CaAl2O4 (No. 11)
functional: hybrid DFT (HSE06)
length of lattice vector a: 5.553 Å
b lattice parameter: 3.766 Å
c lattice constant: 7.057 Å
β (conventional cell): 101.4 degrees
experimental value: a = 5.556, b = 3.763, c = 7.056 Å (on the paper's own axes)

CoNi2, (0001) film, about 12 Å thick ({111} on the underlying cubic axes), with Cu for the outermost Ni
functional: DFT-PBEsol
average DOS within approximately ±0.2 eV of the Fermi level: 1.056 states/eV per atom
spin polarization near the Fermi level: -66.85 %
largest single-site spin moment (m_max): 1.591 μ_B

PdNi2Sn (No. 123), point defect In_{Sn}, with 25% indium
functional: DFT (r2SCAN)
average DOS within approximately ±0.4 eV of the Fermi level: 0.865 states/eV per atom

Mg3Y3Ir2Au (No. 189)
functional: PET-MAD-S 1.6 (machine-learned potential)
c44: 48.33 GPa
ν_VRH: 0.328
longitudinal acoustic velocity (polycrystalline average): 4.031 km/s
S-wave velocity of the polycrystalline material: 2.039 km/s
Debye temperature from elastic constants: 246.7 K

ZrNi5As (No. 123), neutral point defect V_{As}, 28-atom supercell, referenced to the pure elements
functional: PET-OMat-S (machine-learned potential)
E_f: 2.61 eV

LaPdIn2, slab model of the (001) surface, slab thickness of about 11 Å
functional: DFT-PBEsol
average DOS within approximately ±0.2 eV of the Fermi level: 0.634 states/eV per atom

SnS2 (No. 166), point defect Ag_{Sn} (site 1 of 2), site fraction 1/12
functional: DFT (LDA)
remark: doubtful
total magnetization of the cell: 0.000 μ_B
largest single-site spin moment (m_max): 0.000 μ_B

RuSeTe (P21/c), Bi substituting for Te, 1 in 8
functional: DFT-PBEsol
substitution energy E_sub: 0.95 eV

W3PN2 (No. 190)
functional: SevenNet-l3i5 (machine-learned potential)
bulk elastic modulus: 351 GPa

ordered Ba1.5Ca0.5Mg (No. 123)
functional: DFT-PBEsol
average DOS within approximately ±0.4 eV of the Fermi level: 1.162 states/eV per atom

SnS (No. 19), (010)-oriented surface, thickness t = 8.9 Å
functional: GW (G0W0 from r²SCAN)
calculated band gap: 2.09 eV
experimental value: bulk SnS (orthorhombic, Pnma): band gap = 1.08 eV (single crystal, 300 K, indirect, optical absorption)

ordered GeHf0.5Ti0.5O3 (No. 160), neutral point defect V_{Ge} (site 2 of 2), periodic cell with 40 atoms
functional: LAK
calculated largest energy gap near the Fermi level: 1.929 eV
calculated gap between the highest occupied and lowest unoccupied levels: 1.929 eV

LaCu2GeSi (I4mm), Bi substituting for Si, 1 in 5
functional: DFT (LDA)
remark: doubtful: it includes the strain energy of another functional's geometry
substitution energy E_sub: 0.83 eV

Sc5BiSe4 (No. 71), neutral point defect V_{Sc} (site 2 of 3), 30-atom supercell, referenced to the pure elements
functional: DFT (r2SCAN)
E_f: 0.67 eV

HfFeRhIn (F-43m), neutral Hf-on-In antisite, 32-atom cell
functional: hybrid DFT (HSE06)
average DOS within approximately ±0.4 eV of the Fermi level: 0.478 states/eV per atom

Au4In2Sb (P21/m), neutral Au vacancy (7-fold site), 28-atom cell, from the pure elements
functional: DFT-PBEsol
E_f: 0.76 eV

Ca2Zn3Ga4Al (P-4m2), neutral Zn vacancy (8-fold site), 30-atom cell
functional: DFT (r2SCAN)
average DOS within approximately ±0.4 eV of the Fermi level: 0.312 states/eV per atom

Sc2SeSTe (No. 8)
functional: DFT (LDA)
remark: doubtful: it includes the strain energy of another functional's geometry
mixing enthalpy with respect to R3m Sc2Se2Te and R3m Sc2S2Te: 7.006 meV/atom

Ba2LaTaO6 (No. 148), point defect Y_{Ta}, site fraction 1/4
functional: r²SCAN+rVV10
calculated largest energy gap near the Fermi level: 3.674 eV
calculated gap between the highest occupied and lowest unoccupied levels: 0.000 eV

Na3TeF (Pm-3m)
functional: DFT (r2SCAN)
calculated largest energy gap near the Fermi level: 3.078 eV
calculated gap between the highest occupied and lowest unoccupied levels: 3.078 eV

AgCu6 (R-3), (11-20) surface, 6.8 Å film
functional: hybrid DFT (HSE06)
calculated band gap: 0.00 eV

Au8In2Ge (No. 71), (001)-oriented surface, thickness t = 11.8 Å
functional: DFT (LDA)
workfunction: 4.57 eV

ordered Sn0.25Ge0.75 (No. 160)
functional: r²SCAN+SOC
average DOS within approximately ±0.4 eV of the Fermi level: 0.053 states/eV per atom

TaNb5Co7 (No. 160)
functional: TASK
remark: doubtful: the cells may be in different spin or electronic states, so their differences needn't come from the stated change
average DOS within approximately ±0.4 eV of the Fermi level: 1.145 states/eV per atom